Calculated properties

strontium platinum phosphide (Sr$_2$PtP) [Amm2] by PET-OMat-S (machine-learned potential) → mean atomic volume 26.8 Å3/atom
Ga2Te3 [R-3m] by r2SCAN-L → average DOS within approximately ±0.2 eV of the Fermi level 0.363 states/eV per atom
lithium iron fluoride (LiFeF$_6$) [R-3] by LAK → maximum site-projected spin moment 2.570 μB
intermetallic NiAg$_4$ [I4/m] by HSE → formation energy per atom 0.18 eV/atom
PbZn3Se2Te2 [Amm2], on the lattice of PbCd3Se2Te2 by r²SCAN → avg. NN distance r$_{NN}$ 2.679 Å, ⟨d⟩ from the Zn site to its 4 NNs 2.732 Å
intermetallic MgYIr$_2$Ga$_2$ [P-3m1], +2% biaxial strain in the (0001) plane by r²SCAN (remark: without LO-TO splitting) → highest-frequency Γ mode without LO–TO splitting 280 cm-1
BN [F-43m] by LAK → computed minimum vertical band gap 9.706 eV; vs lab value: BN (hexagonal (h-BN), P63/mmc): smallest direct gap = 6.45 eV (film, doped, 300 K, photocurrent excitation spectroscopy)
corundum-type Ga$_2$O$_3$ by HSE (remark: doubtful: it includes the strain energy of another functional's geometry) → formation energy per atom -1.93 eV/atom; vs lab value: Ga2O3 (monoclinic beta, C2/m): formation enthalpy = -1090 kJ/mol, or -2.26 eV/atom
AgBSnO$_4$ [I-4] by GGA-PBEsol → effective mass of electrons 0.31 m_e
barium gold oxide (BaAu$_2$O$_4$) [I4$_1$/a] by r²SCAN → lowest ω$_{opt}$(Γ) (< 0 if imaginary) 87.76 cm-1, mean clamped-ion dielectric constant 5.837, long-wavelength index of refraction (isotropic average) 2.416
intermetallic YZrCu$_2$In$_2$ [P-6m2] by HSE → computed energy gap 0.00 eV
Sr2Mn2OTe2F2 [I4/mmm], -1% uniaxial strain along [110] by sX-LDA → total magnetic moment per atom 0.00 μB per atom
hafnium zirconium arsenide (Hf$_2$Zr$_2$As) [P-3m1] by BLYP → computed energy gap 0.00 eV
intermetallic Mg$_3$Ti$_4$Al [P4/mmm] by PBEsol+SOC → average DOS within approximately ±0.2 eV of the Fermi level 0.917 states/eV per atom
Pb2MgSnSe4 [P2/m], +0.75% uniaxial strain along [010] by HSE → mean atomic volume 26.7 Å3/atom
In$_5$N$_4$As [I-4m2] by r²SCAN → average DOS within approximately ±0.2 eV of the Fermi level 0.122 states/eV per atom